Simulation summary

Formula, Symmetry, Case, expt., Theory, Result
rutile MgF2, -, -, "volume = 10.88 Å³/atom (diffraction), linear thermal expansion coefficient = 8.48 10⁻⁶/K (single crystal, in the basal plane), linear thermal expansion coefficient = 13.7 10⁻⁶/K (along c, 283 K)", first-order quasi-harmonic phonons in HSE06 (with r²SCAN's k-mesh correction), vibrationally corrected HSE06 volume V at room temperature 11.15 Å^3/atom; HSE06 axial thermal expansivity along a at room temperature 9.6 ppm/°C; HSE06 linear thermal expansivity parallel to b at room temperature 9.6 ppm/°C; thermal expansion coefficient along the c axis at room temperature (HSE06) 13.8 ppm/°C; fraction of the positive contribution to thermal expansion canceled by modes with negative Grüneisen parameters at room temperature (HSE06) 5 %; highest directional linear thermal expansivity at room temperature calculated with HSE06 13.8 ppm/°C
Li2Y2MgHfZr3N8, "P1, No. 1", -, -, r2SCAN, shear modulus 92 GPa; Young's modulus 228 GPa
AlSi4As, "Pmn21, No. 31", temperature: 300, -, r2SCAN, "max. principal κL (300 K, BTE, r2SCAN) 61.26 W/m-K; Tr(κL)/3 of the isotopically pure material at room temperature (BTE, r2SCAN functional) 43.31 W/m-K; proportion of heat-carrying phonon scattering due to four-phonon interactions in an r2SCAN BTE calculation at room temperature 6.8 %; mean free path above which phonons carry half of the heat at room temperature (Boltzmann transport, r²SCAN) 334.2 nm; κ_lat along the a axis at room temperature from the phonon Boltzmann equation in r2SCAN 61.26 W/m-K; BTE-calculated b-direction phonon thermal conductivity κph at room temperature in r2SCAN 27.87 W/m-K"
ScCr(BO3)2, "R-3, No. 148", -, -, "r²SCAN, quasi-harmonic to first order", "mean linear thermal expansion coefficient at room temperature from r2SCAN 4.7 ppm/°C; mean linear CTE (300–1000 K, r2SCAN) 6.2 ppm/°C; mode-averaged Grüneisen parameter at room temperature calculated with the r²SCAN functional 0.96; (∂P/∂T)_V at room temperature (r2SCAN) 2.59 MPa/K"
Mg31ZnO32, Pm-3m, temperature: 300, -, r2SCAN, "proportion of heat-carrying phonon scattering due to four-phonon interactions in an r2SCAN BTE calculation at room temperature 5.0 %; mean free path above which phonons carry half of the heat at room temperature (Boltzmann transport, r²SCAN) 219.9 nm"
In6WO12, "R-3, No. 148", temperature: 300, -, "Boltzmann equation in PET-MAD, on a structure that the potential relaxed and DFT didn't", "coherence fraction κC/κL at room temperature (MLIP, BTE) 21.88 %; relative contribution of four-phonon processes to the scattering of heat-carrying modes at room temperature, from the Boltzmann transport equation with a machine-learned potential 4.3 %; MLIP-BTE mean free path Λ50 at 50% thermal conductivity accumulation at room temperature 17.2 nm; a-axis lattice thermal conductivity at room temperature (BTE, machine-learned potential) 2.56 W/m-K; MLIP-based phonon thermal conductivity in the b direction at room temperature from Boltzmann transport theory 2.56 W/m-K; lattice thermal conductivity κL in the c direction at room temperature from the phonon BTE with a machine learning interatomic potential 3.90 W/m-K"
Hf3MoC4, "Cmmm, No. 65", -, -, r2SCAN, shear modulus 202 GPa; Young's modulus 485 GPa
BiSbPo, P3m1, -, -, r²SCAN+rVV10, average volume per atom 33.3 Å^3/atom
Nb3V3O8, "P21, No. 4", -, -, r²SCAN+U, density ρ 5.89 g/cm^3; E_hull (compound itself excluded from the hull) 49 meV/atom
IrPtP3S, P21, -, -, HSE06, theoretical band gap 1.58 eV
In2Sb(PF6)2Cl3, P1, gap: G0W0, -, "derived from HSE06, and from the Bethe-Salpeter equation (on r²SCAN's bands, from G0W0's gap), with any spin-orbit correction", "E_opt (lowest bright exciton, with any SOC correction) 5.44 eV"
InAl3O6, "Pna21, No. 33", -, -, r2SCAN, density ρ 4.81 g/cm^3; E_hull (compound itself excluded from the hull) 44 meV/atom; E_coh 5.92 eV per atom
Sc2SiBSe(11-24) slab, "P-6m2, No. 187", -, -, r2SCAN, E_vac − EF 3.82 eV
Li3PbBi3Te7, R3, "temperature: 600, bands: hse06, carriers: electrons, doping: 19", -, r²SCAN's bands fitted to HSE06's (with spin-orbit coupling), HSE06+SOC band gap of the bands used 0.57 eV
Mg2HgCdZn2As4, "I41cd, No. 110", -, -, r2SCAN, density ρ 5.66 g/cm^3; E_hull (compound itself excluded from the hull) 59 meV/atom; E_coh 2.27 eV per atom
CuSF, P-1, (011) surface, -, r2SCAN, surface energy σ 0.42 J m-2